We ran LDA on Ce2SnS5 (Pbam) and found that its magnetic moment is 0.17 μ_B/atom.
When Pb2SbVO6 (Pmm2) (+0.5% [010] uniaxial strain) is calculated with PBEsol, the density of states N(E) averaged over approximately E_F ± 0.2 eV is 0.306 states/eV per atom, the spin polarization near the Fermi level is 81.17 %, the maximum spin magnetic moment on a single atom is 1.135 μ_B, the energy relative to the unstrained structure is 0.150 meV atom⁻¹ and the stress along the uniaxial loading direction (positive for tension) is 0.810 GPa.
We ran PET-MAD-S 1.6 (machine-learned potential) on SnGeN2 (Ima2) (+3.6% shear deformation between [001] and [100]) and found that its energy relative to the unstrained structure is 2.889 meV atom⁻¹ and its shear stress component is 1.876 GPa.
We ran PBE on MgZnW2O8 (P2) and found that its bulk modulus B is 136 GPa.
We ran rev-vdW-DF2 on a freestanding sheet of GeSSe (remark: doubtful: the gap is so narrow that the bands may be crossed or inverted) and found that its calculated E_g^dir is 0.664 eV.
We ran PBE on TiTaMoAl (F-43m) (remark: doubtful) and found that its density of states N(E) averaged over approximately E_F ± 0.2 eV is 0.387 states/eV per atom and its average band velocity magnitude at E_F is 2.139 10⁵ m/s.
We ran LDA on GeSi7 (P-43m) ((001) in-plane biaxial strain of -2.4%) and found that its softest optical mode frequency at q = 0 (negative if unstable) is 87.45 cm-1.
When LaSO (Cmce) (+1.5% uniaxial strain along [100], other dimensions held) is calculated with PBEsol, the effective mass of electrons is 0.64 m0.
Experimentally, NaI (Fm-3m) has a volume of 33.90 Å³/atom (diffraction). We ran LDA on rock-salt sodium iodide and found that its average volume per atom is 30.5 Å3/atom.
In the lab, GaAs (F-43m) shows a band gap of 1.4 eV (300 K). We ran HSE06+D3(BJ) on zinc-blende gallium arsenide and found that its calculated VBM–CBM gap is 1.06 eV.
We ran r²SCAN+rVV10 on orthorhombic lanthanum chromite (opposite spins on successive (010) layers) and found that its magnetic moment is 0.00 μ_B/atom.
When SiO2 (P6222) (+1.5% shear strain between [11-20] and [1-100]) is calculated with non-SCC DFTB (tight binding), the energy relative to the unstrained structure is 0.508 meV atom⁻¹ and the shear stress component is 0.838 GPa.
We ran r²SCAN+D4 on Al8Se7S (Cm) (in the unit cell of Ga8Se7S) and found that its calculated VBM–CBM gap is 1.30 eV.
When Pb3HgSnS5 (I4mm) is calculated with LDA, the average volume per atom is 23.4 Å3/atom.
We ran PET-OMat-S+D3(BJ) (machine-learned potential) on wurtzite cadmium telluride (P63mc) (+1.5% [1-100] uniaxial strain) and found that its softest optical mode frequency at q = 0 (negative if unstable) is 24.43 cm-1.
When Al4N3P (P3m1) is calculated with PBEsol, the softest optical mode frequency at q = 0 (negative if unstable) is 97.92 cm-1.